Calculated properties

| Compound | Symmetry | System | experiment | Theory | Result |
|---|---|---|---|---|---|
| monoclinic Ni7Ag4 | C2/m, monoclinic | - | - | DFT-r2SCAN | density 9.777 g cm⁻³; mean nearest-neighbour distance 2.490 Å; cell parameter a 17.04 Å; b lattice parameter 2.658 Å; unit cell dimension c 6.712 Å; angle β between the conventional lattice vectors a and c 109.7 degrees |
| monoclinic Ca4Cd2As2BiSb | Cm, monoclinic | - | - | DFT-r2SCAN | density 5.059 g cm⁻³; mean nearest-neighbour distance 2.863 Å; cell parameter a 16.60 Å; b lattice parameter 4.467 Å; unit cell dimension c 7.664 Å; angle β between the conventional lattice vectors a and c 90.36 degrees |
| Hg3BeSTe3 | R3m | - | - | DFT-PBEsol | density 7.333 g cm⁻³; mean nearest-neighbour distance 2.572 Å; cell parameter a 4.329 Å; unit cell dimension c 42.93 Å; average distance from the Be site to its 4 nearest neighbors 2.541 Å |
| MgSn2Se3 | C2/c | - | - | DFT-HSE06 | density 5.460 g cm⁻³; mean nearest-neighbour distance 2.836 Å; cell parameter a 7.233 Å; b lattice parameter 12.44 Å; unit cell dimension c 7.132 Å; angle β between the conventional lattice vectors a and c 109.1 degrees |
| In3AlN2As2 | Pm | - | - | DFT-r2SCAN | density 5.139 g cm⁻³; mean nearest-neighbour distance 2.174 Å; cell parameter a 6.317 Å; b lattice parameter 3.781 Å; unit cell dimension c 7.529 Å; angle β between the conventional lattice vectors a and c 99.21 degrees |
| hexagonal W2TiO6 | P-6m2, hexagonal | - | - | r²SCAN+rVV10 | density 8.150 g cm⁻³; mean nearest-neighbour distance 2.017 Å; cell parameter a 2.825 Å; unit cell dimension c 15.08 Å; average distance from the O site to its 3 nearest neighbors 2.017 Å |
| tetragonal Cs2TcFCl5 | I4mm, tetragonal | - | - | DFT-r2SCAN | density 3.500 g cm⁻³; mean nearest-neighbour distance 2.533 Å; cell parameter a 7.269 Å; unit cell dimension c 10.06 Å; average distance from the Cs site to its 12 nearest neighbors 3.622 Å |
| V8Ag | I4/mmm | - | - | DFT-r2SCAN | density 6.922 g cm⁻³; mean nearest-neighbour distance 2.531 Å; cell parameter a 8.967 Å; unit cell dimension c 3.076 Å; average distance from the Ag site to its 14 nearest neighbors 2.848 Å |
| trigonal Pb6IrO | P-31m, trigonal | - | - | DFT-r2SCAN | density 11.26 g cm⁻³; mean nearest-neighbour distance 2.611 Å; cell parameter a 5.965 Å; unit cell dimension c 6.946 Å; average distance from the Pb site to its 2 nearest neighbors 2.659 Å |
| Zn4SeTe3 | Cmmm | - | - | DFT-PBEsol | density 6.949 g cm⁻³; mean nearest-neighbour distance 2.745 Å; cell parameter a 7.973 Å; b lattice parameter 11.18 Å; unit cell dimension c 3.879 Å; average distance from the Zn site to its 6 nearest neighbors 2.787 Å |
| rhombohedral Ga4AlPN6 | R3, rhombohedral | - | - | DFT-r2SCAN | density 5.199 g cm⁻³; mean nearest-neighbour distance 1.809 Å; cell parameter a 5.577 Å; unit cell dimension c 14.97 Å; average distance from the P site to its 4 nearest neighbors 1.651 Å |
| SiSb4S7 | P-3m1 | - | - | r²SCAN+rVV10 | density 4.423 g cm⁻³; mean nearest-neighbour distance 2.668 Å; cell parameter a 3.850 Å; unit cell dimension c 21.62 Å; mean first-shell distance at the S site 2.743 Å |
| monoclinic MgAg2TeSe4 | P2/m, monoclinic | - | - | DFT-r2SCAN | density 6.335 g cm⁻³; mean nearest-neighbour distance 2.779 Å |
| cubic V7Ir | Im-3m, cubic | - | - | DFT-r2SCAN | density 8.615 g cm⁻³; mean nearest-neighbour distance 2.580 Å; cell parameter a 5.959 Å; average distance from the Ir site to its 8 nearest neighbors 2.580 Å |
| orthorhombic Tl2PdF3Br | Amm2, orthorhombic | - | - | DFT-PBEsol | density 7.147 g cm⁻³; mean nearest-neighbour distance 2.274 Å; cell parameter a 3.803 Å; b lattice parameter 9.780 Å; unit cell dimension c 8.147 Å; average distance from the Tl site to its 6 nearest neighbors 2.849 Å |
| Y3LuS4Te2 | P-1 | P-1 order with 43% unlike pairs | - | DFT-r2SCAN | density 4.601 g cm⁻³; mean nearest-neighbour distance 2.768 Å; cell parameter a 7.504 Å; b lattice parameter 8.340 Å; unit cell dimension c 10.64 Å |
| Ag7Pd2 | I4/mmm | - | - | DFT-r2SCAN | density 10.67 g cm⁻³; mean nearest-neighbour distance 2.841 Å; cell parameter a 2.893 Å; unit cell dimension c 35.97 Å; average distance from the Pd site to its 12 nearest neighbors 2.841 Å |
| SrTiP2O8 | P-3m1 | - | SrTiP2O8 (C2/c): density 3.492 g/cm³ (single crystal, 298 K, X-ray density, single-crystal X-ray diffraction) | DFT-HSE06 | density 3.425 g cm⁻³; mean nearest-neighbour distance 1.656 Å; cell parameter a 5.113 Å; unit cell dimension c 6.969 Å; average distance from the Ti site to its 6 nearest neighbors 1.920 Å |
| CsCl-type MgY | - | - | a = 3.76 Å (CsCl type) | DFT-r2SCAN | density 3.386 g cm⁻³; mean nearest-neighbour distance 3.304 Å; cell parameter a 3.815 Å; average distance from the Y site to its 8 nearest neighbors 3.304 Å |
| ZrSi4C4Sn | Cm | - | - | DFT-PBEsol | density 4.497 g cm⁻³; mean nearest-neighbour distance 1.940 Å; cell parameter a 10.22 Å; b lattice parameter 3.151 Å; unit cell dimension c 8.497 Å; angle β between the conventional lattice vectors a and c 91.81 degrees |
| TlCu7O4 | C2/m | - | - | DFT-r2SCAN | density 6.798 g cm⁻³; mean nearest-neighbour distance 1.901 Å; cell parameter a 6.266 Å; b lattice parameter 6.030 Å; unit cell dimension c 9.394 Å; angle β between the conventional lattice vectors a and c 101.0 degrees |
| Y5NiTe4 | I4/m | - | - | DFT-PBEsol | density 6.244 g cm⁻³; mean nearest-neighbour distance 2.837 Å; cell parameter a 9.460 Å; unit cell dimension c 6.025 Å; average distance from the Te site to its 6 nearest neighbors 3.080 Å |
| rhombohedral TiNbN2 | R-3m, rhombohedral | - | - | DFT-r2SCAN | density 6.920 g cm⁻³; mean nearest-neighbour distance 2.140 Å; cell parameter a 3.042 Å; unit cell dimension c 15.17 Å; average distance from the Nb site to its 6 nearest neighbors 2.213 Å |
| tetragonal Zr2CoN2 | I4/mmm, tetragonal | - | - | DFT-PBEsol | density 7.621 g cm⁻³; mean nearest-neighbour distance 2.029 Å; cell parameter a 3.174 Å; unit cell dimension c 11.66 Å; average distance from the Zr site to its 5 nearest neighbors 2.245 Å |
| trigonal CrRhF6 | P-31c, trigonal | - | - | DFT-r2SCAN | density 4.920 g cm⁻³; mean nearest-neighbour distance 1.925 Å; cell parameter a 4.819 Å; unit cell dimension c 9.024 Å; average distance from the Cr site to its 6 nearest neighbors 1.916 Å |
| tetragonal Ba2Cu2NiO2Se2 | I4/mmm, tetragonal | - | a = 4.113, c = 19.445 Å (powder XRD) | DFT-PBEsol | density 6.832 g cm⁻³; mean nearest-neighbour distance 2.341 Å; cell parameter a 3.941 Å; unit cell dimension c 20.36 Å; average distance from the Ni site to its 4 nearest neighbors 1.970 Å |
| orthorhombic ordered HgGe0.5Si0.5As2 | Aem2, orthorhombic | - | - | DFT-PBEsol | density 6.705 g cm⁻³; mean nearest-neighbour distance 2.447 Å; cell parameter a 8.297 Å; b lattice parameter 8.298 Å; unit cell dimension c 11.53 Å |
| tetragonal Sc2IrRuCo4C2 | I4/mmm, tetragonal | - | - | DFT-r2SCAN | density 8.788 g cm⁻³; mean nearest-neighbour distance 2.116 Å; cell parameter a 5.485 Å; unit cell dimension c 8.077 Å; average distance from the Ir site to its 2 nearest neighbors 2.035 Å |
| Al4SnSiTe2 | I-4 | - | - | DFT-HSE06 | density 3.751 g cm⁻³; mean nearest-neighbour distance 2.543 Å; cell parameter a 6.078 Å; unit cell dimension c 12.22 Å; average distance from the Te site to its 4 nearest neighbors 2.752 Å |
| rhombohedral Rb5CuBiAs | R3m, rhombohedral | - | - | DFT-HSE06 | density 4.101 g cm⁻³; mean nearest-neighbour distance 3.189 Å; cell parameter a 6.165 Å; unit cell dimension c 28.59 Å; mean first-shell distance at the As site 2.304 Å |
| cubic TaCo7 | Fm-3m, cubic | - | - | DFT-r2SCAN | density 10.68 g cm⁻³; mean nearest-neighbour distance 2.536 Å; cell parameter a 7.172 Å; average distance from the Co site to its 12 nearest neighbors 2.536 Å |
| AgFeIr2 | Fm-3m | - | - | DFT-PBEsol | density 16.12 g cm⁻³; mean nearest-neighbour distance 2.637 Å; cell parameter a 6.090 Å; average distance from the Ag site to its 8 nearest neighbors 2.637 Å |